DFT results

* LiPt2 (space group Fd-3m, no. 227): DFT (PBEsol) volume per atom 16.5 Å³/atom; vs measured: volume 18.29 Å³/atom (diffraction)
* NaGaCl4 (space group P212121): r2SCAN+rVV10 magnetization M 0.00 μB/atom
* Cl6Pb2Ra (space group Immm, no. 71): r2SCAN meta-GGA high-frequency dielectric constant ε∞ (r2SCAN) 3.73
* F6Li2Zr (space group C2/c, no. 15): r2SCAN meta-GGA (remark: without LO-TO splitting) highest-frequency Γ mode without LO–TO splitting 589 cm^-1
* SnTe (space group P6_3/mmc, no. 194): r2SCAN+rVV10 E_form -0.16 eV/atom; vs measured: SnTe (Fm-3m): formation enthalpy -60.7 kJ/mol (298 K)
* Cd2GeSiAs4 (space group I-4): HSE06 hybrid DFT calculated band gap Eg 1.01 eV
* KSrBiZrO6 (space group F-43m): HSE06 hybrid DFT magnetization M 0.00 μB/atom
* O3SbSc (space group R3m, no. 160): r2SCAN meta-GGA magnetization M 0.00 μB/atom
* Pb2ZrTiO6 (space group P4mm): HSE06 hybrid DFT magnetization M 0.00 μB/atom
* InLiNa2Pd4 (space group P4/mmm, no. 123): r2SCAN meta-GGA modulus of rigidity (G) 25.6 GPa, elastic modulus (E) 68.2 GPa
* Cs2I3K7O3 (space group P4/mmm, no. 123): r2SCAN meta-GGA magnetization M 0.00 μB/atom
* CsMoNbO6 (space group Cc, no. 9): r2SCAN meta-GGA theoretical density 4.85 g/cm³, E_hull (compound itself excluded from the hull) -27 meV per atom, cohesive energy 5.83 eV/atom
* Li2MgPb3 (space group P4/mmm, no. 123), wavelength: 413, thickness: 10: r2SCAN, from the optical spectrum intraband plasma frequency 8.30 eV
* α-N2SZr2, gap: G0W0: the Bethe-Salpeter equation (on r2SCAN's bands) S1 exciton binding energy (BSE) 0.083 eV, offset above S1 of the lowest singlet exciton that is not optically dark 83 meV
* NiRhIr (space group Imm2): r2SCAN meta-GGA theoretical density 15.22 g/cm³, E_hull (compound itself excluded from the hull) 36 meV per atom, cohesive energy 5.72 eV/atom, total density of states (TDOS) at EF 1.27 per eV per atom
* CaPtSn (space group F-43m, no. 216): DFT (PBE) E_form -0.74 eV/atom
* Cs3CuS4Ti (space group P2/c, no. 13): r2SCAN meta-GGA volume per atom 34.7 Å³/atom
* Au3Pd5Th6 (space group R3, no. 146): r2SCAN meta-GGA magnetization M 0.00 μB/atom
* Ga3SbTe2 (space group P3m1, no. 156): HSE06 hybrid DFT calculated Eg^dir 0.66 eV
* Br6Hg2Sn (space group C2/m, no. 12): r2SCAN+rVV10 (remark: without LO-TO splitting) highest-frequency Γ mode without LO–TO splitting 196 cm^-1
* BrOTeY (space group P4/nmm, no. 129): a learned potential, which relaxed it where DFT didn't volume from machine-learning force field relaxation without DFT refinement 23.57 Å³/atom, ML-potential formation energy at its own relaxed geometry -2.419 eV/atom, ΔE_hull from MLFF-only structural relaxation 59 meV per atom
* Mg5CuHg3 (space group I4mm): r2SCAN meta-GGA magnetization M 0.00 μB/atom
* AuNb3 (space group Pm-3n, no. 223): r2SCAN meta-GGA E_form -0.13 eV/atom
* BAsO3 (space group Cc): HSE06 hybrid DFT calculated Eg^dir 6.12 eV